Computed values

Task: estimate the GGA-PBE result for cubic MoCo$_{3}$ (space group Pm-3m).
Answer: average volume per atom 11.5 A^3/atom
Experimentally, MoCo3 (P63/mmc) has a volume of 11.69 Å³/atom (diffraction).

Task: estimate the r2SCAN+rVV10 result for trigonal Ni$_{2}$Al (space group P-3m1) (uniaxial strain ε = +1.5% along [11-20]).
Answer: near-Fermi-level density of states (DOS, window half-width ≈ 0.2 eV) 0.542 states/eV per atom, strain energy 0.132 meV atom⁻¹ and applied uniaxial stress (σ > 0 for tension) 0.279 GPa

Q: What does GGA-PBE give for tetragonal ZrWO$_{5}$ (space group I4mm)?
A: The lowest optical phonon frequency at Γ (imaginary shown as negative) is -163.9 cm⁻¹.

Task: estimate the WC result for hexagonal La$_{2}$Ru$_{6}$SiGe$_{3}$ (space group P-6m2) ((0001) in-plane biaxial strain of -3.6%).
Answer: computed energy band gap 0.00 eV

Task: estimate the GGA-PBEsol result for tetragonal GdLaSi$_{4}$ (space group I-4m2).
Answer: net magnetic moment μ 1.14 μB per atom

Q: What does GGA-PBEsol give for orthorhombic Ag$_{2}$PbGeTe$_{4}$ (space group Ama2) ((001) in-plane biaxial strain of -2.4%)?
A: The average volume per atom is 29.1 A^3/atom.

Task: estimate the PBE+D3 result for trigonal In$_{3}$AlSbAs$_{3}$ (space group P3m1).
Answer: formation enthalpy -0.21 eV per atom

Task: estimate the MACE-MPA-0 (machine-learned potential) result for LiNbO3-type MnSnO$_{3}$ (at 2.5 GPa).
Answer: average volume per atom 12.2 A^3/atom
As measured, MnSnO3 (R-3) at ambient pressure has a volume of 12.02 Å³/atom (diffraction).

Task: estimate the WC result for orthorhombic Lu$_{2}$In$_{3}$Al$_{3}$ (space group Pmm2).
Answer: average volume per atom 20.6 A^3/atom

Q: What does GGA-PBE give for monoclinic Mn$_{5}$O$_{8}$ (space group C2/m) (uniaxial strain ε = -3.6% along [010])?
A: The net magnetic moment μ is 0.08 μB per atom.

Q: What does GGA-PBE give for Co5Pd3 (space group P-6m2)?
A: The formation enthalpy is 0.07 eV per atom.

Q: What does PET-OMat-S (machine-learned potential) give for trigonal Sn$_{2}$GeTe$_{3}$ (space group P-3m1) (uniaxial strain ∥ [1-100]: +2.4%, transverse dimensions constant)?
A: The strain energy is 3.553 meV atom⁻¹ and the applied uniaxial stress (σ > 0 for tension) is 1.519 GPa.